Calculated properties

## L21 SnCo2Ti, Pd_Co, substitution level 1/16
SCAN results
remark: doubtful: it includes the strain energy of another functional's geometry
ΔE_sub: -0.33 eV

## Si2GeC (space group P3m1)
PBEsol results
mean density of states in a window of roughly ±0.4 eV centred on EF: 0.241 states/eV per atom

## V2ZrN3(10-10) slab (space group P-3m1), 5.2 Å thin film
PBE results
remark: doubtful: it includes the strain energy of another functional's geometry
surface energy: 1.97 J/m2

## ordered Ge0.9Si0.1 (space group R3m)
GFN1-xTB (tight binding) results
Voigt–Reuss–Hill shear modulus: 34.55 GPa
Young's modulus (Voigt–Reuss–Hill average): 88.87 GPa
single-crystal elastic constant C11: 119.6 GPa
single-crystal elastic constant C12: 46.64 GPa
single-crystal elastic constant C13: 41.73 GPa

## CsCl-type AgSc
PW91 results
remark: doubtful: it includes the strain energy of another functional's geometry
E_f: -0.28 eV atom⁻¹
experimental value: formation enthalpy = -52.5 kJ/mol

## HfZrCN (space group R3m), Ti substituting for Zr, 1 in 7
vdW-DF-cx results
mean density of states in a window of roughly ±0.4 eV centred on EF: 0.252 states/eV per atom

## wurtzite BP(10-10) slab (space group P63mc), 8.3 Å thin film
PBE results
computed band gap Eg: 0.71 eV
experimental value: bulk BP (F-43m): band gap = 2.2 eV (powder, optical spectroscopy)

## Au2Cs2I5Cl (space group I4mm)
MACE-MPA-0 (machine-learned potential) results
V/N: 43.9 Å³ per atom

## ordered W0.5Mo0.5(100) slab (space group Cmmm), 9.5 Å thin film
SevenNet-0 (machine-learned potential) results
surface energy: 4.26 J/m2

## ordered InP0.2As0.8 (space group Cm), Zn_In (site 1 of 5), Zn doping level: 6.67%
r2SCAN results
unit cell dimension a: 14.16 Å
lattice parameter b: 4.268 Å
lattice parameter c: 10.43 Å
average distance from the impurity site to the 4 nearest atoms: 2.450 Å
relative variation of the volume per atom: -1.899 %

## GaAlTe2, neutral Ga-on-Te antisite (next to 3 Ga) in a sheet, under -0.8% of biaxial strain in its plane, 36-atom cell, from the pure elements
PBEsol results
ΔEf: 2.15 eV

## rhombohedral KNbO3 (space group R3m), Zr substituting for Nb, 1 in 7
r2SCAN results
remark: doubtful
ΔE_sub: 0.54 eV

## CdMgTe2 (space group P3m1), neutral Mg vacancy, 36-atom cell, from the pure elements
MACE-MPA-0+D3(BJ) (machine-learned potential) results
ΔEf: 2.45 eV

## Ta2O5 (space group Cmmm)
PBE results
unit cell dimension a: 3.866 Å
lattice parameter b: 13.14 Å
lattice parameter c: 3.886 Å

## Sn3S2Se4 (space group Cm), two-dimensional structure, 1 monolayer
PBEsol results
remark: doubtful: it includes the strain energy of another functional's geometry
E_f: -0.37 eV atom⁻¹

## Sn6W2Mo (space group C222)
PET-OMAD-S (machine-learned potential) results
isotropic aggregate VS: 2.458 km/s
Debye temperature ΘD from the average sound velocity: 305.5 K

## Pb2ZrTiO6 (space group I4mm), V substituting for Zr, 1 in 4
r2SCAN results
total spin magnetic moment of the cell: 1 μB
largest atomic spin magnetic moment: 0.957 μB

## Pb4SSeTe2 (space group C2/m)
PBEsol results
V/N: 30.1 Å³ per atom

## PbSr(010) slab (space group Cmcm), 6.1 Å thin film
PBE results
work function Φ: 2.26 eV

## tungstenite (WS2) (space group P63/mmc), neutral V_W, (0001)-oriented, in-plane biaxial strain of +2.4%, supercell size 24 atoms
PBE results
largest atomic spin magnetic moment: 0.000 μB

## MoWRe2O12 (space group P4mm)
PBEsol results
V/N: 13.4 Å³ per atom

## ordered Ga0.5Al0.5Sb (space group Pmc21)
SevenNet-l3i5 (machine-learned potential) results
Voigt–Reuss–Hill shear modulus: 17.53 GPa
Young's modulus (Voigt–Reuss–Hill average): 45.72 GPa
ν_VRH: 0.304
empirically estimated Vickers hardness: 2.648 GPa
longitudinal sound velocity vl (polycrystalline): 3.637 km/s
isotropic aggregate VS: 1.931 km/s
experimental value: Ga0.5Al0.5Sb (alloy, F-43m): Knoop hardness = 335 kgf/mm² (polycrystal)

## ordered MoS0.5Se1.5 (space group P3m1), neutral S_Mo (next to 3 S and 3 Se), calculated in a cell of 24 atoms
PBE+D3(BJ) results
mean radial displacement of the defect's first coordination shell (positive outward): 0.088 Å
maximum atomic displacement in the host lattice: 0.130 Å

## ZrHO (space group F-43m)
PBEsol results
remark: doubtful
mean density of states in a window of roughly ±0.4 eV centred on EF: 0.695 states/eV per atom